| compound | symmetry | case | theory | remark | result | experimental value |
|---|---|---|---|---|---|---|
| Zn4BeS4Te | #160 | uniaxial [11-20] strain of -2.4% | PET-MAD-S 1.6 (machine-learned potential) | without LO-TO splitting | maximum zone-center phonon frequency (no LO-TO splitting) 614 1/cm | - |
| SnHgPbMgTe4 | #10 | - | r²SCAN | - | ⟨d⟩ from the Hg site to its 6 NNs 3.067 Å | - |
| Al3InP2Sb2 | #8 | - | SCAN+rVV10 | - | enthalpy of formation -0.31 eV atom⁻¹ | - |
| Ni2CaLa2 | #65 | - | r²SCAN | - | enthalpy of formation -0.21 eV atom⁻¹ | - |
| MnPtO4 | I41md | - | r²SCAN | - | cell volume per atom 10.0 Å³ per atom | - |
| L10 PtV | - | -1% biaxial strain parallel to (001) | GGA-PBEsol | - | N(E) within ~0.2 eV of EF 0.666 states/eV per atom; ⟨vF⟩ 4.809 10⁵ m/s; strain energy per atom 4.782 meV atom⁻¹; mean biaxial stress (tension positive) -5.725 GPa | - |
| L12-ordered CoNi3 | - | +0.8% biaxial strain parallel to (001) | PBEsol+DMFT | - | largest persistent d-electron local moment in the paramagnet 1.402 μ_B; largest instantaneous d-shell moment m_inst 1.792 μ_B; quasi-particle mass in units of the bare band mass 2.986 | - |
| AgNa2PO4 | #121 | - | mBJ | - | calculated band-gap energy 4.16 eV | - |
| Al2CS | #115 | at 6 gigapascals | GW (G0W0 from r2SCAN) | - | calculated smallest direct gap 2.508 eV | - |
| Y2Pt3Cu | R-3m | on the lattice of Y2Ru3Cu | HSE | - | N(E) within ~0.2 eV of EF 0.473 states/eV per atom | - |
| Rh3Zn | P4/mmm | - | LDA | - | enthalpy of formation -0.14 eV atom⁻¹ | - |
| CsBaCl3 | P4/mbm | on the lattice of CsSrCl3 | GGA-PBEsol | without LO-TO splitting | maximum zone-center phonon frequency (no LO-TO splitting) 275 1/cm | - |
| Al2S2Se | #109 | - | LDA | - | electron effective mass m* 0.36 mₑ | - |
| SnGeSe4 | #65 | - | vdW-DF3-opt2 | - | cell volume per atom 25.8 Å³ per atom | - |
| Sn8GeSi | #82 | - | HSE03 | - | cell volume per atom 32.3 Å³ per atom | - |
| SrLa2O4 | Cmcm | - | r²SCAN | - | enthalpy of formation -3.41 eV atom⁻¹ | - |
| InNi2Pd | #123 | - | r2SCAN+rVV10 | - | cell volume per atom 13.7 Å³ per atom | - |
| Cs2RbKClF3 | Pm | - | HSE06+BSE | - | binding energy of the first direct exciton 1.232 eV; photon energy of the first optically allowed exciton resonance 5.355 eV; refractive index at λ = 589 nm from the Bethe–Salpeter equation 1.637 | - |
| Rh9Cr2V | #164 | - | PET-OMat-S (machine-learned potential) | - | modulus of rigidity (Hill average) 146.4 GPa; isotropic Young's modulus in the Voigt–Reuss–Hill (VRH) scheme 361.2 GPa; single-crystal elastic constant C11 446.3 GPa; single-crystal elastic constant C12 129.4 GPa; single-crystal elastic constant C13 101.6 GPa; single-crystal elastic constant C33 473.1 GPa | - |
| ScNaS2 | #166 | using the NaAlS2 cell parameters | GW (G0W0 from r2SCAN) | - | calculated smallest direct gap 4.089 eV | - |
| Al3Ga2N3P2 | #160 | at 7.5 gigapascals | r2SCAN+SOC | - | calculated band-gap energy 0.00 eV | - |
| PTe | I4/mmm | - | HSE | - | N(E) within ~0.2 eV of EF 0.291 states/eV per atom; ⟨vF⟩ 12.46 10⁵ m/s | - |
| Ag3PS4 | #215 | +1.5% biaxial strain parallel to (111) | SOGGA11 | - | cell volume per atom 24.9 Å³ per atom | unstrained Ag3PS4 (Pmn21): volume = 21.32 Å³/atom (diffraction) |
| Al3Rh2 | P-3m1 | - | PET-OMat-S (machine-learned potential) | without LO-TO splitting | maximum zone-center phonon frequency (no LO-TO splitting) 336 1/cm | - |
| 4H-Ag | - | uniaxial [11-20] strain of +1.2% | LDA | - | lowest ω_opt(Γ) (< 0 if imaginary) 48.81 1/cm | - |
| Mo4B2SnGe | #187 | - | r2SCAN-L | - | N(E) within ~0.2 eV of EF 0.517 states/eV per atom | - |
| CdZnGe | Cmcm | - | HSE | doubtful: it relaxed to a cell whose proportions differ from the given one's by over 8% | cell volume per atom 21.2 Å³ per atom | - |
| AlRu3Ti2 | #123 | - | AM05 | - | calculated band-gap energy 0.00 eV | - |
| Bi4PbSnZnBe | #82 | - | GGA-PBEsol | - | cell volume per atom 32.7 Å³ per atom | - |
| In4Ba3O9 | #155 | - | MGGAC | doubtful | directional harmonic mean hole mass ⟨1/mh*⟩⁻¹ 1.602 mₑ | - |
| AgNaBr6 | #148 | - | GGA-PBEsol | doubtful: the cell is unstable against strain in DFT | single-crystal elastic constant C11 9.82 GPa; single-crystal elastic constant C12 31.56 GPa; single-crystal elastic constant C13 14.68 GPa; single-crystal elastic constant C33 22.39 GPa; single-crystal elastic constant C44 3.54 GPa | - |
| Ta4C2Se2TeS | Cm | - | r2SCAN+D3(BJ) | - | enthalpy of formation -0.89 eV atom⁻¹ | - |